Computed values

We ran r²SCAN+U on RbScCrF$_6$ [P4mm] and found that its maximum local magnetic moment is 3.15 μ_B, its μ_0M_s is 0.00 T and its ferromagnetic stabilization energy relative to the lowest competing magnetic order is -4 meV per magnetic atom. When MnSbOF$_3$ [P-1] is calculated with r²SCAN+rVV10, the maximum local magnetic moment is 4.07 μ_B, the μ_0M_s is 0.00 T and the ferromagnetic stabilization energy relative to the lowest competing magnetic order is -26.1 meV per magnetic atom. When Sc$_2$Zr$_{13}$Al$_5$ [I4/mmm] is calculated with DFT (r2SCAN), the maximum local magnetic moment is 0.17 μ_B, the μ_0M_s is 0.02 T, the magnitude of the spin polarisation P at the Fermi energy is 5 % and the ferromagnetic stabilization energy relative to the lowest competing magnetic order is 0.0 meV per magnetic atom. We ran r²SCAN+rVV10 on Cs$_2$CoCrO$_4$ [I-4] and found that its maximum local magnetic moment is 2.34 μ_B, its μ_0M_s is 0.08 T and its ferromagnetic stabilization energy relative to the lowest competing magnetic order is -87 meV per magnetic atom. We ran DFT (r2SCAN) on V2O3 [C2/c] and found that its maximum local magnetic moment is 1.37 μ_B, its μ_0M_s is 0.00 T, its magnitude of the spin polarisation P at the Fermi energy is 0.0 % and its ferromagnetic stabilization energy relative to the lowest competing magnetic order is -22 meV per magnetic atom. In the lab, it shows an ordered moment of 1.25 μB (monoclinic, for V, antiferromagnetic phase). We ran DFT (r2SCAN) on ScCoNi$_4$ [F-43m] and found that its maximum local magnetic moment is 1.89 μ_B, its μ_0M_s is 0.52 T, its magnitude of the spin polarisation P at the Fermi energy is 72 % and its ferromagnetic stabilization energy relative to the lowest competing magnetic order is 87.9 meV per magnetic atom. When FeIF [P4$_2$/mmc] is calculated with r²SCAN+U, the maximum local magnetic moment is 3.38 μ_B, the μ_0M_s is 0.00 T and the ferromagnetic stabilization energy relative to the lowest competing magnetic order is -25.4 meV per magnetic atom. When KLaNiO3 [P4/mmm] is calculated with r²SCAN+U (remark: the magnetic order is undecided), the maximum local magnetic moment is 1.20 μ_B, the μ_0M_s is 0.00 T, the magnitude of the spin polarisation P at the Fermi energy is 100 % and the ferromagnetic stabilization energy relative to the lowest competing magnetic order is -2 meV per magnetic atom. We ran DFT (r2SCAN) on Ca2FeMoO6 [R3] and found that its maximum local magnetic moment is 3.72 μ_B, its μ_0M_s is 0.40 T, its magnitude of the spin polarisation P at the Fermi energy is 100 % and its ferromagnetic stabilization energy relative to the lowest competing magnetic order is 7 meV per magnetic atom. Measurements on Ca2FeMoO6 (B-site ordered monoclinic double perovskite, P21/c) find a saturation moment per atom of 0.36 μB (ceramic, 5 K, SQUID magnetometry). Measurements on Ca2FeMoO6 (P21/c) find an ordered moment of 4 μB (for Fe, neutron diffraction). When Sn$_2$VWO$_6$ [P1] is calculated with r²SCAN+rVV10, the maximum local magnetic moment is 0.71 μ_B, the μ_0M_s is 0.00 T and the ferromagnetic stabilization energy relative to the lowest competing magnetic order is -18 meV per magnetic atom. When Ca$_4$CoO$_5$ [C2/m] is calculated with r²SCAN+U (remark: the magnetic order is undecided), the maximum local magnetic moment is 2.67 μ_B, the μ_0M_s is 0.27 T and the ferromagnetic stabilization energy relative to the lowest competing magnetic order is 0.0 meV per magnetic atom. We ran DFT (PBE) on Ca$_2$CoNi$_3$ [R-3m] and found that its maximum local magnetic moment is 1.39 μ_B, its μ_0M_s is 0.25 T, its magnitude of the spin polarisation P at the Fermi energy is 40 % and its ferromagnetic stabilization energy relative to the lowest competing magnetic order is 22 meV per magnetic atom.